Crystal  Symmetry  Case  Theory  Remark  Calculated bandgap [eV]  experiment
BiNbO4  Cmc21  -  HSE06  -  3.8  BiNbO4 (phase not stated): band gap = 2.6 eV
CaCd4S5  P3m1  -  r2SCAN  -  1.8  -
Ga2TeS5  P1  -  HSE06  -  2.4  -
LaSF  P4/nmm  -  HSE06  -  2.4  optical gap = 3.0 eV (tetragonal, PbFCl type, diffuse reflectance)
RbDyZnTe3  Cmcm  -  HSE06  4f levels left out  2.1  -
β-thallium(I) tellurite  -  -  HSE06  -  3.1  -
HfCoGe2  P4/nmm  -  r2SCAN  -  0.0  -
BaBe3O4  P-62c  -  an optimally tuned hybrid with spin-orbit coupling  -  7.1  -
LiGeON  Pca21  -  HSE06  -  5.1  -
LiEu2Al  P4/mmm  -  r2SCAN+rVV10  -  0.0  -
NaCu11Nb4Te16  I-42m  -  HSEsol  -  1.6  -
LuTa3O9  P21/m  -  DD-r2SCANH with spin-orbit coupling  -  5.6  -
Ni31Ga  I4/mmm  -  r2SCAN  -  0.0  -
Sb2TeS5  Cmcm  -  HSE06  -  0.7  -
CuInSnS4  Imma  -  HSE06  -  1.3  CuInSnS4 (alloy, Fd-3m): band gap = 1.58 eV (80 K, photoluminescence)
C14 TiZn2  P63/mmc  -  r2SCAN  -  0.0  -
RbNbSBr4  C2  -  DD-r2SCANH with spin-orbit coupling  -  3.7  -
Bi5Ga2O12  C2/m  -  r2SCAN+rVV10  -  0.0  -
MgGe(BO3)2  R-3  -  HSE06  -  6.6  -
SrCu  P63/mmc  -  r2SCAN  -  0.0  -
AgPtPS2  Cmc21  -  HSE06  -  0.9  -
CaZn2F6  Pbcn  -  HSE06  -  7.0  -
Cs2AuBr5  P4/mmm  -  HSE06  -  0.0  -
wurtz-stannite CZSiS  -  -  r2SCAN  -  1.8  band gap = 3.04 eV (orthorhombic, wurtzite-derived)
tantalum digermanide  Pnma  -  HSE06  -  0.0  TaGe2 (phase not stated): band gap = 0 eV (metallic, no gap)
Zr3Sb  Cmcm  -  r2SCAN+rVV10  -  0.0  -
Ag3Sb4Te8  P2/m  -  HSE06  -  0.0  -
CdInPSe  Pmn21  -  HSE06  -  1.3  -
La3GaOS5  Pnma  -  HSEsol  -  1.9  band gap = 2.3 eV (diffuse reflectance)
LiIn7Te4Se16  I-4  -  HSE06  -  0.0  -
MgZn2Te3  Imm2  -  r2SCAN  -  2.1  -
Sr2Au3Ga  Cm  spin-unpolarized  r2SCAN  -  0.0  -